Simulation summary

crystal	symmetry	theory	remark	calculated band gap [eV]	observed
tetragonal Cs2TlICl4	P4/mmm	DFT (r2SCAN)	-	1.9	-
orthorhombic ordered In0.5Al0.5Cl2	Pnma	hybrid DFT (HSE06)	-	4.8	-
delta-SrSiO3	-	DFT (r2SCAN)	-	5.2	-
MgIn2Te4	I-42m	hybrid DFT (HSE06)	-	1.5	-
rhombohedral cesium lead fluoride CsPbF3	R3c	hybrid DFT (HSE06)	-	4.8	-
rhombohedral bismuth manganese oxide BiMnO3	R-3	r2SCAN+U	-	0.5	BiMnO3 (monoclinic distorted perovskite, C2/c): band gap 0.9 eV (powder, soft X-ray emission and absorption)
rhombohedral sodium silver lead fluoride NaAgPb2F6	R3	hybrid DFT (HSE06)	-	4.8	-
hexagonal potassium titanium chloride KTiCl3	P6_3/mmc	r2SCAN+rVV10	-	0.7	-
hexagonal rubidium mercury phosphide RbHgP	P6_3/mmc	HSEsol	-	0.0	-
tetragonal titanium iron hydride Ti4Fe4H	I4/mmm	DFT (r2SCAN)	-	0.0	-
orthorhombic calcium thorium oxide Ca2ThO4	Cmcm	hybrid DFT (HSE06)	-	4.7	-
tetragonal Tl4TeO5	P4_1	r2SCAN+rVV10	-	1.4	-
orthorhombic calcium yttrium indium selenide Ca2YInSe4	Cmmm	hybrid DFT (HSE06)	-	1.1	-
ScTa3N4	P63/mmc	DFT (r2SCAN)	-	0.0	-
triclinic PrBS3	P-1	hybrid DFT (HSE06)	4f levels left out	3.2	-
Rb2LiVF6	Fm-3m	r2SCAN+U	-	1.8	-